Computed values

- Ge5SiP6, ultrathin sheet, in-plane ε_xx = ε_yy = +4.8%: HSE06+D3(BJ) theoretical band gap 1.9 eV
- TlLi2CuO2 [I4mm, tetragonal]: DFT (PBEsol) theoretical band gap 0.2 eV
- MgSn3O4, ultrathin sheet: r2SCAN meta-GGA theoretical band gap 3.0 eV
- Pb2SSe [C2/m, monoclinic]: PBEsol0 theoretical band gap 1.2 eV; vs experiment: PbS0.5Se0.5 (alloy, Fm-3m): band gap = 0.33 eV (300 K)
- LaAgZr2O6 [P4/mmm, tetragonal], under an applied pressure of 8 GPa: DFT (PBE) theoretical band gap 1.4 eV
- Hf2Ti2VN5 [R3m, rhombohedral]: TPSS theoretical band gap 0.0 eV
- SrZnOsO4 [I4mm, tetragonal], under an applied pressure of 1.5 GPa: DFT (PBEsol) theoretical band gap 0.0 eV
- CdZnTe2 [R3m]: mBJ theoretical band gap 1.8 eV
- TiNbO4 [Pmn21, orthorhombic], under biaxial strain of -2.4% in the (100) plane: DFT (PBEsol) theoretical band gap 0.0 eV
- CsAu3Se2 [P-3m1, trigonal]: GW (G0W0@PBE) theoretical band gap 2.0 eV
- K5NaSe3 [P-62m, hexagonal]: PBE+D3(BJ) theoretical band gap 1.2 eV
- BaCaHf2O6 [Amm2, orthorhombic], lattice fixed to that of BaSrHf2O6: vdW-DF-cx theoretical band gap 3.6 eV
- In8P6AsSb [Cm, monoclinic], shear strain of +2.25% between the [001] and [010] directions: DFT (PBE) theoretical band gap 0.0 eV
- Ti2N2O [Cc, monoclinic]: WC theoretical band gap 1.4 eV
- PbGeC2 [P-4m2, tetragonal], +1% uniaxial strain parallel to [110]: r2SCAN meta-GGA theoretical band gap 0.4 eV
- CaSc2TiO6 [Imm2, orthorhombic]: HSE06 hybrid DFT theoretical band gap 4.5 eV
- 1T-SnSe2 [P-3m1], +1.2% biaxial strain in the (0001) plane: GW (G0W0@PBE) theoretical band gap 0.7 eV; vs experiment: unstrained SnSe2 (P-3m1): band gap = 1.31 eV (indirect absorption edge at 5-300 K)
- BaSrZr2O6 [Cmmm, orthorhombic]: optB88-vdW theoretical band gap 3.3 eV
- h-ScN, initialized in the wurtzite phase: PBE0 theoretical band gap 2.2 eV; vs experiment: ScN (Fm-3m): band gap = 0.9 eV
- Y2Al3B3N8 [Pm, monoclinic]: LAK theoretical band gap 2.0 eV
- MnS [P63/mmc, hexagonal], lattice fixed to that of MnSe: DFT (PBEsol) theoretical band gap 0.2 eV
- L12 Pt3Zn [Pm-3m]: SCAN theoretical band gap 0.0 eV
- Ag2AlGaSe4 [Aem2, orthorhombic]: PBE+D3(BJ) theoretical band gap 0.0 eV
- Sn2SbTaO6 [Pmm2]: HSE06 hybrid DFT theoretical band gap 0.0 eV